In2AlSb3 (P3m1, no. 156) by PBE (remark: doubtful: it includes the strain energy of another functional's geometry) → E_form -0.10 eV per atom
Sn2CGe (P3m1, no. 156) by PBEsol → volume 21.7 Å³/atom
MgCd2Zn3O6 (Cm, no. 8) by PBEsol → length of lattice vector a 12.37 Å, cell parameter along the b axis 3.336 Å, c lattice constant 7.984 Å, density ρ 5.663 g/cm3, avg. NN distance r_NN 2.005 Å, conventional unit cell angle β 105.5 degrees
V4CN3 (Cmmm, no. 65) by MACE-MPA-0 (machine-learned potential) → E_form -0.91 eV per atom
ordered Zr0.5Hf0.5N (P-6m2, no. 187) by PET-OMat-S (machine-learned potential) → lowest Γ-point phonon frequency excluding acoustic modes (imaginary reported as negative) 144.5 cm^-1
GaAlO3 (P2_1, no. 4), +0.75% uniaxial strain along [100] by PBE → CBM effective mass 0.41 mₑ
ordered Sn0.5Ge0.25Si0.25 (P-4m2, no. 115), -0.5% biaxial strain in the (001) plane by PBEsol → strain energy E_s 0.431 meV atom⁻¹, average of the two in-plane principal stresses (tension taken as positive) -0.467 GPa
ordered GaTe0.5Se0.5 (R3m, no. 160), +0.75% uniaxial strain along [1-100] by PBE0@PBE (remark: doubtful: the step to a band edge, which was taken from another method's bands, may not hold here) → calculated energy gap 1.01 eV [lab value: GaTe0.5Se0.5 (alloy, monoclinic, C2/m): band gap = 1.8 eV (nanostructure, photoluminescence)]
Hf2ZrTiN4 (Cmmm, no. 65), +5.4% shear strain between [001] and [010] by r²SCAN → DOS within ~0.2 eV of E_F 0.345 states/eV per atom
B1-molybdenum mononitride by WC → DOS within ~0.2 eV of E_F 0.805 states/eV per atom, mean Fermi velocity ⟨v_F⟩ 6.374 10⁵ m/s
RuMn3S8 (R-3, no. 148) by PBE → DOS within ~0.4 eV of E_F 0.413 states/eV per atom, spin polarization ratio near the Fermi energy -93.23 %, maximum site-projected spin moment 1.090 μB
CoCu (R-3m, no. 166), -1.5% uniaxial strain along [11-20] by PBE → volume 11.4 Å³/atom